Computed values

Q: What does HSE06 hybrid DFT give for Ta2O5 (No. 65) (+2% (001) biaxial strain, out-of-plane dimension fixed)?
A: The calculated band gap is 3.6 eV.
When unstrained Ta2O5 (phase not stated) is measured, the band gap is 4.0 eV.

Q: What does HISS+SOC give for InGaTe (P3m1) (+1% uniaxial strain along [0001])?
A: The calculated band gap is 0.0 eV.

Q: What does HSE06+D3(BJ) give for InGa3Te2S2 (P3m1) (at 6 GPa)?
A: The calculated band gap is 0.3 eV.

Q: What does r2SCAN meta-GGA give for PtS (No. 84) (+0.75% (001) biaxial strain)?
A: The calculated band gap is 0.5 eV.
As measured, unstrained PtS (P42/mmc) has an optical gap of 0.8 eV (298 K).

Task: estimate the B1WC result for CsInBr2 (R-3m) (+0.75% biaxial strain in the (0001) plane).
Answer: calculated band gap 3.3 eV

Task: estimate the HSE06 hybrid DFT result for LiC2Se2 (C2/m).
Answer: calculated band gap 1.2 eV

Task: estimate the HSE06 hybrid DFT result for D019 Fe3Ga (P63/mmc) (+1.6% uniaxial strain along [0001]).
Answer: calculated band gap 0.0 eV

Task: estimate the HSE06 hybrid DFT result for TaPTe (C2/m).
Answer: calculated band gap 0.0 eV

Task: estimate the SCAN result for L12 Pt3Sn (+1% (111) biaxial strain).
Answer: calculated band gap 0.0 eV

Q: What does HSE06 hybrid DFT give for Rb2NaTcO4 (No. 82)?
A: The calculated band gap is 2.0 eV.

Task: estimate the DFT (PBEsol) result for MgSc2GeO6 (No. 146).
Answer: calculated band gap 4.4 eV

Task: estimate the DD-PBE0 result for wurtz-stannite Ag2CdSiS4.
Answer: calculated band gap 2.4 eV
As measured, it has a band gap of 2.56 eV (powder, diffuse reflectance).

Task: estimate the HSE06 hybrid DFT result for SrPtP (P63/mmc).
Answer: calculated band gap 0.0 eV

Task: estimate the r2SCAN+D3(BJ) result for 3R-GaSe (uniaxial strain ∥ [1-100]: -1%).
Answer: calculated band gap 1.5 eV
Measurements on unstrained GaSe (R3m) find a band gap of 2.01 eV (295 K, photoluminescence peak).

Q: What does HSE06 hybrid DFT give for MoB4 (No. 194)?
A: The calculated band gap is 0.0 eV.

Q: What does r2SCAN meta-GGA give for LuRuSn (No. 129)?
A: The calculated band gap is 0.0 eV.

Task: estimate the HISS result for Ba2GeO4 (No. 139) (uniaxial strain ∥ [001]: +2%).
Answer: calculated band gap 5.2 eV

Task: estimate the DFT (PBEsol) result for KNaCu2Se2 (P-3m1) (-3% biaxial strain in the (0001) plane, other dimensions held).
Answer: calculated band gap 0.2 eV

Q: What does HSE06 hybrid DFT give for Ta4Mo3 (No. 166) (constrained to the V4Mo3 lattice)?
A: The calculated band gap is 0.0 eV.

Task: estimate the r2SCAN+rVV10 result for PtTe2 (No. 139).
Answer: calculated band gap 0.0 eV
Experiment gives PtTe2 (1T monolayer, P-3m1) a band gap of 0.51 eV (monolayer, film, scanning tunneling spectroscopy).

Q: What does HISS give for BaRu2BGe2 (No. 123)?
A: The calculated band gap is 0.0 eV.

Q: What does HISS give for ZrNbAs (No. 139) (-0.8% (001) biaxial strain)?
A: The calculated band gap is 0.0 eV.

Task: estimate the LC-ωPBE result for In4GeSb2Te (I-42m).
Answer: calculated band gap 4.2 eV

Q: What does r2SCAN+rVV10 give for TaNbRh4Al6 (I4/mmm)?
A: The calculated band gap is 0.0 eV.